First-principles data

With r²SCAN+U+rVV10, we obtain for Br6 Rb2 Ti1 V1 (P-3m1) a volume of 30.5 Å³ per atom.
Calculations on Cs1 Cu1 Se3 (C2/c) with r²SCAN yield a volume of 34.4 Å³ per atom.
With PBE, we obtain for 4H-zinc monosulfide a volume of 20.2 Å³ per atom. When it is measured, the volume is 19.81 Å³/atom (4-layer polytype, diffraction).
Calculations on Cr1 O4 Ru1 (P2_1/c) with r²SCAN+U yield a volume of 10.2 Å³ per atom.
Calculations on Ga1 Sc2 Zn1 (Cmcm) with r²SCAN yield a volume of 18.7 Å³ per atom.
Calculations on RuSn2 (I4/mcm) with r²SCAN yield a volume of 19.6 Å³ per atom. In the lab, it shows a volume of 19.37 Å³/atom (diffraction).
Calculations on Br1 Cl1 V1 (P3m1) with r²SCAN+rVV10 yield a volume of 23.1 Å³ per atom.
Calculations on Co1 N1 Th1 (Cmcm) with r²SCAN yield a volume of 16.1 Å³ per atom.
Calculations on B1 Si2 Ti6 (P-62m) with r²SCAN yield a volume of 14.6 Å³ per atom. Measurements on B1 Si2 Ti6 (P-62m) find a volume of 14.86 Å³/atom (diffraction).
With r²SCAN+rVV10, we obtain for Bi4 Pt3 Th3 (I-43d) a volume of 25.4 Å³ per atom.
With r²SCAN+D4, we obtain for Br1 Ir1 Se1 (P2_1/m) a volume of 22.9 Å³ per atom.
With r²SCAN+rVV10, we obtain for Ca1 Cl5 Cs1 Mg1 (C2/c) a volume of 31.6 Å³ per atom.